{"compound": "Ga1 In1 N2", "space_group": "P-4m2", "experiment": "In0.5Ga0.5N (alloy, wurtzite, P63mc): band gap 1.75 eV (film, 295 K, optical absorption)", "method": "DFT-HSE06", "calculated bandgap [eV]": 1.41}
{"compound": "Au1 Ge1 La1", "space_group": "P6_3mc", "system": "pressure: 1.5 GPa", "experiment": "Au1 Ge1 La1 (P63mc) at ambient pressure: volume 23.45 Å³/atom (diffraction)", "method": "DFT-PBEsol", "cell volume per atom [Å³ per atom]": 22.6}